## ZrSn2 in I4/mcm
HSE06 results
calculated bandgap energy: 0.0 eV

## pyrophyllite dehydroxylate (Al2Si4O11), +2.25% (001) biaxial strain
SevenNet-0+D3(BJ) (machine-learned potential) results
mean atomic volume: 14 Å³/atom
experiment: unstrained Al2Si4O11 (P-1): volume = 13.02 Å³/atom (diffraction)

## calcium hexafluoroplumbate in R-3
PBEsol+D3 results
remark: doubtful: it relaxed to a cell whose proportions differ from the given one's by over 8%; without LO-TO splitting
highest Γ-point phonon frequency: 514 1/cm

## K2LiTlI4 in P2/m
r2SCAN results
formation energy: -1.5 eV per atom

## HfZr3Au2 in P4mm
vdW-DF3-opt1 results
formation energy: -0.4 eV per atom

## Ba2CuNiO4 in C2/m, -2% (001) biaxial strain
r²SCAN+rVV10 results
magnetization M: 0.1 μB per atom

## CaPt5Bi6 in R32
PBEsol results
density of states N(E) averaged over approximately EF ± 0.4 eV: 0.454 states/eV per atom
highest Gamma-point phonon wavenumber of the calculated cell: 173.1 1/cm

## HfTiAg2 in P4mm
OFR2 results
mean atomic volume: 18 Å³/atom